According to PET-MAD-S 1.6 (machine-learned potential), NRuW (P4/nmm) has a cell volume per atom of 11.5 A^3/atom.

At the PET-OMAD-S (machine-learned potential) level, ordered LiZnAs₀.₅P₀.₅ (P4̄m2) shows a cell volume per atom of 16.0 A^3/atom.

According to PET-MAD-S 1.6 (machine-learned potential), CRuTaW (P6̄m2) has a cell volume per atom of 13.2 A^3/atom.

At the MACE-MPA-0 (machine-learned potential) level, AgFe₃ (Pm3̄m) shows a cell volume per atom of 13.5 A^3/atom.

Experimentally, TiC (Fm-3m) at ambient pressure has a volume of 10.13 Å³/atom (diffraction). At the MS2 level, rock-salt titanium carbide (under 3 GPa pressure) shows a cell volume per atom of 10.0 A^3/atom.

At the PET-MAD-S 1.6 (machine-learned potential) level, TaWTi2 (Fm-3m) shows a cell volume per atom of 16.7 A^3/atom.

In the lab, NaNCO (R3m) shows a volume of 13.93 Å³/atom (diffraction). At the PET-OMAD-S (machine-learned potential) level, NaNCO (R3m) shows a cell volume per atom of 14.3 A^3/atom.

At the MACE-MPA-0 (machine-learned potential) level, ordered Mg₀.₅Zn₀.₅Se (R3̄m) (uniaxial strain ∥ [0001]: -2.4%) shows a cell volume per atom of 19.8 A^3/atom.

According to DFT (PBE), MoTaW (I4mm) has a cell volume per atom of 16.5 A^3/atom.

According to DFT (LDA), O₃SZn₄ (P4̄3m) has a cell volume per atom of 13.1 A^3/atom.

At the DFT (PBE) level, AlBP₂ (R3m) (-1% biaxial strain parallel to (112̄0)) shows a cell volume per atom of 16.2 A^3/atom.

According to GFN1-xTB (tight binding), ordered Ge₀.₂₅Si₀.₇₅ (P4̄m2) (-0.8% biaxial strain parallel to (001)) has a cell volume per atom of 22.4 A^3/atom.

At the DFT (PBEsol) level, Al₂NP (P4̄m2) shows a cell volume per atom of 14.8 A^3/atom.

Experiment gives RuTe2 (Pa-3) a volume of 21.75 Å³/atom (diffraction). At the DFT (PBEsol) level, RuTe2 (Pa-3) shows a cell volume per atom of 21.6 A^3/atom.

Experimentally, Os (P63/mmc) has a volume of 13.98 Å³/atom (diffraction). At the DFT (PBE) level, Os (P63/mmc) shows a cell volume per atom of 14.3 A^3/atom.

According to DFT (r2SCAN), CsCl-type ruthenium monosilicide (Pm3̄m) has a cell volume per atom of 12.3 A^3/atom.

When MgAg (Pm-3m) is measured, the volume is 17.64 Å³/atom (diffraction). At the DFT (PBEsol) level, B2 MgAg (Pm-3m) shows a cell volume per atom of 17.7 A^3/atom.

According to PET-OMAD-S+D3(BJ) (machine-learned potential), ordered In₀.₅Al₀.₅N (R3m) (-1.5% biaxial strain parallel to (0001)) has a cell volume per atom of 12.4 A^3/atom.

According to DFT (PBE), CNTiV (P3m1) has a cell volume per atom of 9.4 A^3/atom.

At the PET-OMat-S (machine-learned potential) level, ordered AlAs₀.₅Sb₀.₅ (P4̄m2) (under 3 GPa pressure) shows a cell volume per atom of 25.5 A^3/atom.

At the rev-vdW-DF2 level, AlBGa₂N₄ (P4̄2m) (+0.75% biaxial strain parallel to (001)) shows a cell volume per atom of 9.8 A^3/atom.

As measured, InI (Cmcm) has a volume of 37.20 Å³/atom (diffraction). At the DFT (PBE) level, indium(I) iodide (InI) (Cmcm) shows a cell volume per atom of 38.2 A^3/atom.

Measurements on unstrained BaF2 (Fm-3m) find a volume of 19.86 Å³/atom (diffraction). At the WC level, fluorite-type barium fluoride (-1% biaxial strain parallel to (111)) shows a cell volume per atom of 19.4 A^3/atom.

Experimentally, LiIrGa2 (Fm-3m) at ambient pressure has a volume of 13.53 Å³/atom (diffraction). According to DFT (LDA), LiIrGa2 (Fm-3m) (at 9 GPa) has a cell volume per atom of 12.5 A^3/atom.

At the DFT (r2SCAN) level, VFeSb (F-43m) (at 4 GPa) shows a cell volume per atom of 15.5 A^3/atom.

Measurements on Mg (P63/mmc) find a volume of 23.79 Å³/atom (diffraction). At the DFT (r2SCAN) level, hcp Mg (P63/mmc) shows a cell volume per atom of 22.6 A^3/atom.

According to DFT (r2SCAN), PtRh (I4₁/amd) has a cell volume per atom of 14.5 A^3/atom.

According to DFT (PBEsol), TiCuIrAl (F-43m) has a cell volume per atom of 13.8 A^3/atom.

In the lab, unstrained NbC (Fm-3m) shows a volume of 11.16 Å³/atom (diffraction). At the DFT (r2SCAN) level, rock-salt NbC (Fm-3m) (+1% biaxial strain in the (001) plane) shows a cell volume per atom of 11.4 A^3/atom.

At the DFT (LDA) level, AsCa₂Cl (R3̄m) shows a cell volume per atom of 24.4 A^3/atom.

According to PET-OMat-S (machine-learned potential), CuAu-ordered GaAlN2 (P-4m2) (+2.4% biaxial strain in the (001) plane) has a cell volume per atom of 11.4 A^3/atom.

When unstrained F3Mg3N (Pm-3m) is measured, the volume is 10.71 Å³/atom (diffraction). At the DFT (PBE) level, F₃Mg₃N (Pm3̄m) (+2.4% biaxial strain parallel to (111)) shows a cell volume per atom of 11.7 A^3/atom.